* 24R-SiC, +3.6% (0001) biaxial strain: MACE-MPA-0 (machine-learned potential) cell volume per atom 11.2 Å³ per atom [experiment: unstrained SiC (24-layer polytype, R3m): volume 10.37 Å³/atom (diffraction)]
* NbSSe in R3m: GFN1-xTB (tight binding) cell volume per atom 16.6 Å³ per atom
* Pb3C2Ge in P3m1: PET-MAD-S 1.6 (machine-learned potential) cell volume per atom 23.0 Å³ per atom
* MnTiO$_3$ in Imma, orthorhombic: rigid-ion Morse (force field) (remark: not the ground state) cell volume per atom 10.7 Å³ per atom [experiment: MnTiO3 (R-3): volume 10.89 Å³/atom (diffraction)]
* Ti5ZrN6 in P-3m1: PBE cell volume per atom 10.0 Å³ per atom
* InGaAlAs3 in P3m1: PBEsol cell volume per atom 24.6 Å³ per atom
* TaTi$_3$Si$_4$ in Pmmm, orthorhombic, -3% axial strain in the [100] direction: PBEsol cell volume per atom 14.3 Å³ per atom
* Ge$_4$S$_2$SeTe in I$\bar{4}$m2, tetragonal, at 8 gigapascals: LDA cell volume per atom 19.1 Å³ per atom
* NbO$_2$ in I4$_1$/amd, tetragonal, -1.5% (110) biaxial strain: PBEsol cell volume per atom 11.4 Å³ per atom [experiment: unstrained NbO2 (I41/a): volume 11.69 Å³/atom (diffraction)]
* Mn$_2$CoPd in P4/mmm, tetragonal: SevenNet-l3i5 (machine-learned potential) cell volume per atom 13.5 Å³ per atom
* TiSiO$_4$ in F$\bar{4}$3m, cubic: PBE cell volume per atom 20.9 Å³ per atom
* wurtzite InN in P63mc: RPBE cell volume per atom 16.5 Å³ per atom [experiment: volume 15.39 Å³/atom (diffraction)]
* Hf$_4$Co$_7$Ge$_6$ in Im$\bar{3}$m, cubic: PBE cell volume per atom 14.2 Å³ per atom
* LiScVS4 in P2/m: SevenNet-l3i5 (machine-learned potential) cell volume per atom 19.1 Å³ per atom
* MgGeZn2O4 in P3m1: LDA cell volume per atom 12.2 Å³ per atom
* RhCo$_3$Pt in R3m, rhombohedral, -0.8% (0001) biaxial strain: PBEsol cell volume per atom 12.1 Å³ per atom